{"formula": "O8PdRbRu2", "sg": "C2/m, no. 12", "xc": "r²SCAN", "average volume per atom [Å^3/atom]": 15.9}
{"formula": "Ho4Ni13C4", "sg": "Cmmm", "xc": "r²SCAN", "average volume per atom [Å^3/atom]": 12.5}
{"formula": "AlAuScZn", "sg": "F-43m, no. 216", "xc": "r²SCAN", "average volume per atom [Å^3/atom]": 16.8}
{"formula": "AgN2NaO4", "sg": "Fdd2, no. 43", "experimental value": "volume 14.39 Å³/atom (diffraction)", "xc": "r²SCAN", "average volume per atom [Å^3/atom]": 13.7}
{"formula": "C14H15ClN2O2S", "sg": "P-1", "xc": "r²SCAN+rVV10", "average volume per atom [Å^3/atom]": 10.1}
{"formula": "As2Fr2Si", "sg": "Ibam, no. 72", "xc": "r²SCAN+rVV10", "average volume per atom [Å^3/atom]": 36.5}
{"formula": "C4CoCsO4", "sg": "I-4, no. 82", "xc": "r²SCAN", "average volume per atom [Å^3/atom]": 18.6}
{"formula": "Ca(SH)Cl", "sg": "C2/m", "xc": "r²SCAN+rVV10", "average volume per atom [Å^3/atom]": 23.0}
{"formula": "Ba2Ag3InGa4", "sg": "P-4m2", "xc": "r²SCAN", "average volume per atom [Å^3/atom]": 24.0}
{"formula": "F4Hg2Pu", "sg": "C2/m, no. 12", "xc": "r²SCAN+U", "average volume per atom [Å^3/atom]": 24.0}
{"formula": "Cu4Ge4Ta5", "sg": "I4/m, no. 87", "xc": "r²SCAN", "average volume per atom [Å^3/atom]": 14.8}
{"formula": "PbTc2O3F6", "sg": "P-3m1", "xc": "r²SCAN", "average volume per atom [Å^3/atom]": 17.1}
{"formula": "C14H16N2S2", "sg": "P21/c", "xc": "r²SCAN+rVV10", "average volume per atom [Å^3/atom]": 9.4}
{"formula": "CdF6Na2Sr", "sg": "P2_1/c, no. 14", "xc": "r²SCAN", "average volume per atom [Å^3/atom]": 15.1}
{"formula": "Ge2PtRh", "sg": "Pmc2_1, no. 26", "xc": "r²SCAN", "average volume per atom [Å^3/atom]": 15.7}
{"formula": "O6PrPuRb2", "sg": "Fm-3m, no. 225", "xc": "r²SCAN", "average volume per atom [Å^3/atom]": 16.9}
{"formula": "Cs4PoO4", "sg": "P-1", "xc": "r²SCAN+rVV10", "average volume per atom [Å^3/atom]": 25.9}
{"formula": "Ca3LaMg4", "sg": "P4/mmm, no. 123", "xc": "r²SCAN", "average volume per atom [Å^3/atom]": 31.5}
{"formula": "Br6GaNaPb2", "sg": "R3, no. 146", "xc": "r²SCAN+rVV10", "average volume per atom [Å^3/atom]": 33.9}
{"formula": "HfZrTiPd4As4", "sg": "Pm", "xc": "r²SCAN", "average volume per atom [Å^3/atom]": 17.7}
{"formula": "C11H9N3", "sg": "P-1, no. 2", "experimental value": "volume 10.06 Å³/atom (150 K, diffraction)", "xc": "r²SCAN+rVV10", "average volume per atom [Å^3/atom]": 9.5}
{"formula": "CrP2Ru", "sg": "Cmc2_1, no. 36", "xc": "r²SCAN", "average volume per atom [Å^3/atom]": 13.5}
{"formula": "RbCuAuBr6", "sg": "P1", "xc": "r²SCAN+U+rVV10", "average volume per atom [Å^3/atom]": 31.4}
{"formula": "Cu3F12InK2", "sg": "C2/m, no. 12", "xc": "r²SCAN", "average volume per atom [Å^3/atom]": 14.9}